DFT results

| compound | symmetry | system | theory | result | expt. |
|---|---|---|---|---|---|
| monoclinic Sc₃MgPtP₅ | Cm | - | r²SCAN+rVV10 | formation energy -1.1 eV atom⁻¹ | - |
| tetragonal MnNi₃Al₂ | P4/mmm | - | r2SCAN | formation energy -0.5 eV atom⁻¹ | - |
| Y3ScO6 | R3 | - | HSE06 | theoretical minimum direct band gap 6.26 eV | - |
| hexagonal BaBi | P6₃/mmc | - | r2SCAN | magnetic moment 0.0 Bohr magnetons per atom | - |
| tetragonal MnI₂Cl₈ | P4₂/n | - | r²SCAN+U+rVV10 | magnetic moment 0.0 Bohr magnetons per atom | - |
| orthorhombic CaY₂Po₄ | Cmcm | - | HSE06 | theoretical Eg 0.8 eV | - |
| monoclinic scandium(III) telluride | C2/m | - | a learned potential, on a structure that the potential relaxed and DFT didn't | equilibrium volume V0 from ML force field relaxation only (no DFT relaxation) 29.14 Å³ per atom; ΔEf with both energy and relaxation from an ML potential instead of DFT -1.375 eV atom⁻¹; machine-learned force field energy above the hull of competing phases (MLFF-optimised geometry, not optimised by DFT) 38 meV atom⁻¹ | Sc2Te3 (Fddd): volume = 29.41 Å³/atom (298 K, diffraction) |
| orthorhombic GaP₃N₆ | Pna2₁ | - | r²SCAN+rVV10 | calculated density 3.71 g/cm3; decomposition energy (negative if stable) -55 meV atom⁻¹; cohesive energy 4.81 eV atom⁻¹ | - |
| monoclinic Li₂FeIn₂O₅ | Cm | double counting: following, bands: pbesol, kelvin: 600 | PBEsol+DMFT at 600 K | proportion of states on the magnetic ions at the poorer edge of the DMFT band gap, defined as 0 if the gap is absent or set by a broad band 9 % | - |
| GeV2Se5 | P-1 | - | r²SCAN+rVV10 | magnetic moment 0.5 Bohr magnetons per atom | - |
| Ba2PdMoTe4 | P42/mcm | - | r2SCAN | formation energy -0.9 eV atom⁻¹ | - |
| monoclinic Mg₃AgSb₃ | Cm | - | r²SCAN+rVV10 | formation energy -0.3 eV atom⁻¹ | - |
| NaCaAlIrO6 | P4/n | - | HSE06 | theoretical minimum direct band gap 1.46 eV | - |
| monoclinic Sc₃S₄ | C2/m | - | r2SCAN | bulk elastic modulus 77 GPa | - |
| tetragonal K₂MgMn₂P₂F₂ | I4/mmm | - | r²SCANh | electronic band gap (r2SCANh hybrid meta-GGA) 2.02 eV; ΔEg (smallest vertical gap minus band gap, r²SCANh) 0.00 eV | - |
| tetragonal Fr₄RbAu₅ | I4/m | - | r2SCAN | formation energy -0.3 eV atom⁻¹ | - |